Simulation summary

We ran PET-MAD-S 1.6 (machine-learned potential) on rock-salt LiCl (space group Fm-3m) (+2% biaxial strain in the (001) plane, other dimensions held) and found that its E_strain is 3.268 meV atom⁻¹ and its average of the two in-plane principal stresses (tension taken as positive) is 1.484 GPa.

When half-Heusler MnPtSn (space group F-43m, no. 216) (biaxially strained by +2% in the (111) plane, cell otherwise fixed) is calculated with PBEsol, the mean density of states in a window of roughly ±0.2 eV centred on E_F is 0.646 states/eV per atom, the average Fermi velocity is 5.118 10⁵ m/s, the near-E_F spin polarization is -24.24 %, the highest spin magnetic moment among all atomic sites is 3.724 μB, the E_strain is 11.07 meV atom⁻¹ and the average of the two in-plane principal stresses (tension taken as positive) is 4.735 GPa. Experiment gives unstrained MnPtSn (cubic half-Heusler, F-43m) an ordered moment of 3.52 μB (for Mn, 2 K, powder neutron diffraction).

When a two-dimensional crystal of TiSeTe is calculated with PBEsol, the mean density of states in a window of roughly ±0.2 eV centred on E_F is 0.428 states/eV per atom.

We ran r2SCAN on aluminum antimonide (space group Cmcm, no. 63) and found that its cell volume per atom is 25.0 A^3/atom. Experimentally, AlSb (F-43m) has a volume of 28.86 Å³/atom (diffraction).